Calculated properties

When orthorhombic BeSiN2 (space group Pna21) (+1.6% biaxial strain in the (001) plane, other dimensions held) is calculated with EV93, the computed band gap is 5.67 eV.

When LaRuIn5 (space group P4/mmm) is calculated with LDA+SOC, the computed band gap is 0.00 eV.

We ran DD-r2SCANH on ThSe₂Cl₂ (space group C2/m) ((001) in-plane biaxial strain of -1.5%) and found that its computed band gap is 2.65 eV.

We ran PBEsol+DMFT on TiWN (space group Imma) and found that its computed band gap is 0.00 eV.

When CoRh2Pt (space group I-4m2) is calculated with HSE06, the computed band gap is 0.00 eV.

When NaBrCl2 (space group P63/mmc) is calculated with HISS, the computed band gap is 3.84 eV.

We ran PBEsol+D3(BJ) on GeO₂ (space group Pa3̄) and found that its computed band gap is 1.23 eV. Measurements on GeO2 (rutile, P42/mnm) find an optical gap of 5.35 eV (direct-allowed transition).

We ran r2SCAN on PbCdSe₂ (space group Pmc2₁) and found that its computed band gap is 1.53 eV.

When TiSi₄C₅ (space group Cm) is calculated with r2SCAN, the computed band gap is 0.00 eV.

We ran HSE06 on MgO (space group P4₂/mnm) and found that its computed band gap is 5.12 eV. Experimentally, MgO (Fm-3m) has a band gap of 7.8 eV.

We ran HSE06 on TiAlC₂ (space group P4/mmm) (cell parameters taken from HfAlC₂) and found that its computed band gap is 0.00 eV.

When GaAl₅P₆ (space group P3m1) is calculated with TASK, the computed band gap is 2.37 eV.

We ran HSE06 on HfTi₂Pt₄Bi₄ (space group I4̄2m) (cell parameters taken from HfTi₂Pt₄Sb₄) and found that its computed band gap is 0.99 eV.

When zinc-blende SnGe is calculated with SOGGA11, the computed band gap is 0.00 eV.

When LiRuP₂O₆ (space group R3) is calculated with r2SCAN, the computed band gap is 0.43 eV.

When W₃Cr₅ (space group P4/mmm) is calculated with AM05+SOC, the computed band gap is 0.00 eV.